Calculated properties

According to LDA, MgAs₄S₈ [#2] has a theoretical Eg of 0.0 eV.

At the vdW-DF3-opt1 level, SnPt₄S₃Se₇ [#156] (remark: doubtful: the gap is so narrow that the bands may be crossed or inverted) shows a theoretical Eg of 0.1 eV.

At the r2SCAN level, Ag₂ZnSnS₄ [#112] shows a theoretical Eg of 0.8 eV.

According to SCAN0, Al₄NP₂As [#156] (cell parameters taken from Ga₄NP₂As) has a theoretical Eg of 1.4 eV.

At the HSE06 level, MgCdZnPbS₄ [#82] shows a theoretical Eg of 2.3 eV.

At the M05-2X level, MgZrO₃ [#38] shows a theoretical Eg of 6.2 eV.

According to B1WC, Cu₄P₃S₄ [#2] ((001) in-plane biaxial strain of -0.8%) has a theoretical Eg of 2.0 eV.

According to MN15, KGaC₂O₆ [#148] has a theoretical Eg of 8.2 eV.

According to HSE06, Ag2Si3 [P-3m1] has a theoretical Eg of 0.0 eV.

At the HSE06 level, Cu2InAlSe4 [Ama2] shows a theoretical Eg of 0.3 eV.

At the N12 level, In2Al3P3S3 [Pmm2] shows a theoretical Eg of 1.6 eV.

According to optB88-vdW, PdSn3 [Pmmn] (+0.5% biaxial strain in the (001) plane) has a theoretical Eg of 0.0 eV.

According to HSE06, MnAl6 [Cmcm] (-1.6% uniaxial strain along [010]) has a theoretical Eg of 0.0 eV. When unstrained MnAl6 (Cmcm) is measured, the band gap is 0 eV (metallic, no gap).

At the HSE06 level, MnHgF₂ [#12] ((001) in-plane biaxial strain of +2%) shows a theoretical Eg of 1.0 eV.

According to SCAN, FrK2NbO4 [I-42m] (+1.5% shear strain between [110] and [001]) has a theoretical Eg of 4.1 eV.

At the PBEsol level, Ti3Ru2Cu [P-3m1] shows a theoretical Eg of 0.0 eV.

At the rSCAN level, PtGe3Ni2Si3 [Amm2] (at 16 GPa) shows a theoretical Eg of 0.0 eV.

At the r2SCAN level, Ga₂AlN₃ [#8] (Cm atomic arrangement with 39% mixed pairs) shows a theoretical Eg of 3.0 eV. Experiment gives Ga2AlN3 (alloy, P63mc) a band gap of 4.09 eV (film, photoluminescence peak).

At the PBEsol level, LaPt4CuGa2 [C2/m] (+1.5% biaxial strain in the (001) plane, other dimensions held) (remark: doubtful: it relaxed to a cell whose proportions differ from the given one's by over 8%) shows a theoretical Eg of 0.0 eV.

According to TASK, Mg₄Cd₄Te₃SSe₄ [#1] has a theoretical Eg of 1.1 eV.

At the revTPSS level, CoRhCl₆ [#148] (under 3 GPa pressure) shows a theoretical Eg of 0.0 eV.

At the PBEsol level, V₃PtB₄ [#47] ((001) in-plane biaxial strain of -1.5%) shows a theoretical Eg of 0.0 eV.

According to HSE06, VPd₂ [#71] (+2% (010) biaxial strain, out-of-plane dimension fixed) has a theoretical Eg of 0.0 eV.

According to N12-SX, Sr₂BiSbO₆ [#148] (under 4 GPa pressure) has a theoretical Eg of 3.6 eV.